Calculated properties

When CdInAlO4 (space group R3m) (+1.6% biaxial strain in the (11-20) plane, other dimensions held) is calculated with MACE-MPA-0+D3(BJ) (machine-learned potential), the energy relative to the unstrained cell is 6.882 meV/atom and the mean in-plane stress, positive in tension is 5.339 GPa.
We ran DFT (PBEsol) on Pt2Ru2GeSi3 (space group #6) (ε_biax = -3% in the (001) plane) and found that its volume is 14 Å³/atom.
We ran rSCAN on a free-standing 2D crystal of Ge2MoCrTe6 (uniaxially strained in-plane by +2%, normal to a shortest lattice vector) and found that its electron affinity is 4.8 eV.
When α-Ta (ε_biax = +4.5% in the (110) plane) is calculated with PET-OMat-S (machine-learned potential), the energy relative to the unstrained cell is 41.41 meV/atom and the mean in-plane stress, positive in tension is 8.585 GPa.
We ran PET-OMat-S (machine-learned potential) on Ni5CoSi2Ge (space group #38) and found that its formation energy is -0.4 eV/atom.
We ran DFT-LDA on h-BN (ε = -2.4% along [1-100], all other strain components zero) and found that its electron effective mass is 0.51 m_e.
When B4 MgO (ε_biax = -1% in the (10-10) plane) is calculated with PET-OMAD-S (machine-learned potential) (remark: without LO-TO splitting), the highest zone-center phonon is 530 cm-1. Experimentally, unstrained MgO (rocksalt, Fm-3m) has a highest zone-centre phonon of 396 cm⁻¹ (single crystal, 300 K, infrared spectroscopic ellipsometry).
When Co5Ru3Si2Ge2 (space group #25) is calculated with DFT (PBE), the theoretical band gap is 0.0 eV.
We ran SevenNet-l3i5 (machine-learned potential) on FePtNi (space group #156) (ε_biax = +3% in the (0001) plane) and found that its energy relative to the unstrained cell is 15.52 meV/atom and its mean in-plane stress, positive in tension is 4.883 GPa.
We ran MACE-MPA-0 (machine-learned potential) on GaNbO4 (space group #14) and found that its volume is 10 Å³/atom. Experiment gives GaNbO4 (C2) a volume of 12.59 Å³/atom (diffraction).
We ran r2SCAN meta-GGA on Sr3V2O5F2 (space group I4/mmm) and found that its largest spin moment on one atom is 1.700 μB.
When Fe3CoB4 (space group #44) (uniaxial strain ∥ [100]: -0.5%) is calculated with SCAN, the volume is 8 Å³/atom.
When AgCuAs2Se2 (space group #31) is calculated with PET-OMat-S (machine-learned potential), the formation energy is -0.1 eV/atom.
We ran PET-OMat-S (machine-learned potential) on CoFe (space group R-3m) and found that its volume is 11 Å³/atom. Experiment gives CoFe (Pm-3m) a volume of 11.66 Å³/atom (diffraction).
When tetragonal PbTiO3 is calculated with MACE-MPA-0+D3(BJ) (machine-learned potential), the volume is 13 Å³/atom. Experiment gives it a volume of 12.68 Å³/atom (298 K, diffraction).
We ran GFN1-xTB (tight binding) on AlB3N3As (space group #156) and found that its density of states within about 0.2 eV of the Fermi level is 0.264 states/eV per atom.
When Na2PbPBr (space group #65) is calculated with DFT-LDA, the volume is 27 Å³/atom.
When Ni6GaAl (space group #123) (ε_biax = -1% in the (001) plane) is calculated with DFT (PBEsol), the magnetic moment is 0.2 μB/atom.
When ZrMoO5 (space group #31) is calculated with DFT (PBE), the formation energy is -2.5 eV/atom.
We ran DFT (PBE) on CsYAg8 (space group #12) (using the CsYZn8 cell parameters) and found that its mean distance to the nearest neighbour is 2.881 Å and its mean distance from the Ag site to its first shell of neighbours is 3.035 Å.
We ran DFT (PBE) on TiPtSi2 (space group Pm) (+3% uniaxial strain along [100], other dimensions held) and found that its density of states within about 0.4 eV of the Fermi level is 0.621 states/eV per atom.
We ran r2SCAN meta-GGA on InBr (space group Cmcm) and found that its shear modulus (Hill average) is 8.01 GPa and its Young's modulus (Hill average) is 20.61 GPa.
We ran r2SCAN+rVV10 on ZrTe2 (space group P-3m1) and found that its density of states within about 0.2 eV of the Fermi level is 0.207 states/eV per atom and its mean Fermi velocity is 4.002 10⁵ m/s.
We ran MS2 on AlBP2 (space group #160) and found that its volume is 16 Å³/atom.